Benchmark for Nd3Sb5O12 (I-43m)

Volume: calculated: r2SCAN 16.85 Å³/atom | expt.: 16.80 Å³/atom (diffraction)